Computed values

Formula; Space group; System; Theory; Remark; Result; lab value
GdIn3; #221; -; vdW-DF2; -; spin magnetic moment of Gd 6.98 μ_B; -
CsCl-type thallium(I) bromide; -; -; r2SCAN-L; -; zone-centre transverse optical phonon frequency 35.6 cm^-1; zone-centre TO phonon 43 cm⁻¹ (table mostly at 300 K)
LiCa3OsO6; #167; -; r2SCAN+D3; -; ΔE_f -2.57 eV atom⁻¹; -
Ce3Pd3Bi4; #220; -; LDA; -; volume 23.6 Å^3/atom; -
Mo5Ge3; P63/mcm; -; OFR2; -; ΔE_f 0.00 eV atom⁻¹; -
GdAl2; Fd-3m; -; r2SCAN; -; stiffness matrix element C66 66.7 GPa; -
EuO; Fm-3m; -; r2SCAN; -; a 5.039 angstrom; a = 5.144 Å (298.15 K)
V4O7; P-1; -; optB86b-vdW; -; spin magnetic moment of V 1.24 μ_B; -
PrNi5; #191; -; r2SCAN; -; ΔE_f -0.22 eV atom⁻¹; formation enthalpy -160.6 kJ/mol (CaCu5 type)
Heusler Pd2ZrAl; #225; -; vdW-DF2; -; volume 18.0 Å^3/atom; -
rock-salt strontia; -; -; HSE06+D3; -; bulk modulus B_0 102 GPa; bulk modulus 89 GPa
clinopyroxene calcium magnesium metasilicate; -; -; MS2; -; ΔE_f -3.00 eV atom⁻¹; formation enthalpy -3203.2 kJ/mol (diopside, 298 K)
URu2Si2; I4/mmm; -; BLYP; -; ΔE_f -0.61 eV atom⁻¹; -
CaCuP2O7; #14; -; PBE; -; "a 5.311 angstrom; b-axis lattice constant 8.147 angstrom; lattice constant c 13.444 angstrom; crystallographic angle β 111.22 degrees"; -
chalcopyrite CuInSe2; I-42d; -; r2SCANh; -; "a 5.795 angstrom; lattice constant c 11.662 angstrom"; a = 5.784, c = 11.614 Å (chalcopyrite, 300 K, slightly In-rich, X-ray powder diffraction)
D022 TaAl3; I4/mmm; -; r2SCAN+D4; -; volume 15.5 Å^3/atom; volume 15.75 Å³/atom (293 K, diffraction)
1T-platinum(IV) sulfide; -; cell and ions relaxed in r2SCAN+rVV10; PBE0; it relaxed far from the starting structure; theoretical bandgap 1.87 eV; band gap 0.95 eV (layer-type structure)
chalcopyrite cadmium silicon phosphide; -; -; PBE0; the highest of several in any direction; longitudinal optical phonon frequency at the Γ point 518 cm^-1; -
SrBi2O6; #162; r2SCAN-optimized structure; DD-RSH-CAM with spin-orbit coupling; -; theoretical bandgap 4.07 eV; optical gap 1.93 eV (diffuse reflectance)
BaGa2Ge2O8; P21/c; -; PBE0; -; electronic dielectric constant 2.73; -
hexagonal lanthana; #164; -; optB88-vdW; -; "stiffness matrix element C33 133 GPa; stiffness matrix element C44 62.7 GPa; stiffness matrix element C66 40.8 GPa"; -
L21 Ni2TiIn; -; -; PBEsol; -; a 6.037 angstrom; a = 6.098 Å (X-ray diffraction)
hexagonal ReB2; P63/mmc; -; PBEsol; -; "stiffness matrix element C33 1063 GPa; stiffness matrix element C44 278 GPa; stiffness matrix element C66 246 GPa"; C33 1023 GPa (hexagonal ReB2 type, 295 K, resonant ultrasound spectroscopy), C44 269 GPa (hexagonal ReB2 type, 295 K, resonant ultrasound spectroscopy), C66 241 GPa (hexagonal ReB2 type, 295 K, resonant ultrasound spectroscopy)
eitelite Na2Mg(CO3)2; -; -; vdW-DF3-opt2, Reuss's bound, as under hydrostatic pressure; -; bulk modulus B_0 71 GPa; bulk modulus 71.1 GPa (single crystal, synchrotron single-crystal XRD in a diamond-anvil cell to 13.7 GPa)
strontium nitrate (Sr(NO3)2); #205; -; PBE0; -; static relative permittivity 6.4; static permittivity 5.33 (292 K, at 200 kHz)
titanium silicocarbide (Ti3SiC2); #194; -; optB86b-vdW; -; volume 11.9 Å^3/atom; volume 11.89 Å³/atom (diffraction)
rock-salt LiCl; Fm-3m; -; optB88-vdW; -; ΔE_f -2.09 eV atom⁻¹; formation enthalpy -408.6 kJ/mol (298 K)
monoclinic molybdenum dioxide; -; -; r2SCAN+D3; -; ΔE_f -2.12 eV atom⁻¹; formation enthalpy -588.9 kJ/mol (298 K)
cesium hexafluorohafnate (Cs2HfF6); #164; -; B3LYP; the highest of several in any direction; longitudinal optical phonon frequency at the Γ point 518 cm^-1; -
bismuth selenoiodide (BiSeI); #62; -; r2SCAN-L; -; theoretical smallest direct gap 1.77 eV; BiSeI (Pnma): smallest direct gap 1.39 eV (film, room-temperature photoluminescence peak)
Sr2CuO2Cl2; I4/mmm; -; HSEsol; -; spin magnetic moment of Cu 0.66 μ_B; ordered moment 0.34 μB (K2NiF4 type, single crystal, for Cu, 10 K, neutron diffraction)
chalcopyrite copper aluminium diselenide; -; -; RPBE; -; "a 5.719 angstrom; lattice constant c 11.246 angstrom"; a = 5.6, c = 10.9 Å (experimental value quoted from Hahn et al.)